With r²SCAN, we obtain for Nb13Rh3 (Amm2) a volume of 17 A^3/atom.

Calculations on Ca4In2O (I41/amd, tetragonal) with r²SCAN yield a reflectivity at 450 nm of 49 %, a reflectivity at 550 nm of 51 %, a reflectivity at 633 nm of 52 % and a reflectivity at 650 nm of 52 %.

With r²SCAN, we obtain for Ba3Rh7B2 (R-3m, rhombohedral) an ε2 at 0.5 eV excluding the intraband (Drude) term of 79, an ε2 at 0.75 eV excluding the intraband (Drude) term of 54, an ε2 at 1 eV excluding the intraband (Drude) term of 40, an ε2 at 1.25 eV excluding the intraband (Drude) term of 31, an ε2 at 1.5 eV excluding the intraband (Drude) term of 21 and an ε2 at 2 eV excluding the intraband (Drude) term of 16.

Calculations on Li4CrO(PO4)2 (P-1, triclinic) with r²SCAN+U yield a magnetization M of 0.1 μ_B/atom.

Calculations on InPuO4(OH)2 (P-1, triclinic) with r²SCAN shifted to the HSE06 gap yield a long-wavelength limit of the optical refractive index n∞ of 2.10, an electronic contribution to the dielectric constant of 4.39, an index of refraction at 589 nm of 2.19, a long-wavelength birefringence of 0.374, a birefringence value (Δn) at λ = 589 nm of 0.422 and an Abbe value of 14.

With HSE06, we obtain for SrUO2N (I4/mcm) a calculated smallest direct gap of 3.30 eV.

Calculations on CaLaRhAu (Amm2, orthorhombic) with r²SCAN yield a N(EF) with SOC of 0.54 per eV per atom.

With r²SCAN+rVV10, we obtain for EuAu3(CN)6·3H2O (P63/mcm, hexagonal) an elastic constant C11 of 34.5 GPa, an elastic constant C12 of 28.8 GPa, an elastic constant C13 of 46.3 GPa, an elastic constant C33 of 155 GPa and an elastic constant C44 of 21.8 GPa.

Calculations on Sc2SeI2 (R-3m, rhombohedral) with r²SCAN+rVV10 yield a formation enthalpy of -1.6 eV per atom.

With r²SCAN, we obtain for LaNiGeSi2 (I4mm, tetragonal) a volume of 18 A^3/atom.

Calculations on Fe5Co3 (Immm, orthorhombic) with r²SCAN yield a ρλ along the worst axis of 13.1 ×10⁻¹⁶ Ω m² and a transport spin polarization of 84 %.

With r²SCAN+rVV10, we obtain for NH4CsI2 (I41/amd, tetragonal) a volume of 26 A^3/atom.

With HSE06, we obtain for Li4TaNb3O12 (R3, rhombohedral) a calculated band-gap energy of 5.0 eV. In experiments on LiNb0.75Ta0.25O3 (alloy, R3c), the band gap is 4.1 eV (diffuse reflectance).

With r²SCAN, we obtain for LaAuGa5 (P4/mmm) a wavelength at the reflectance minimum of 730 nm and a reflectance at the dip minimum of 64 %.

Calculations on Cs4La3USe8 (R-3m) with HSE06 yield a calculated band-gap energy of 1.2 eV.

Calculations on AgZrCl5 (C2/c) with r²SCAN+rVV10 yield a density-of-states mass md* for holes of 9.8 m0, a NV (300 K) of 7.7e+20 per cm³ and a valence-band separation Ev1 − Ev2 of 0.06 eV.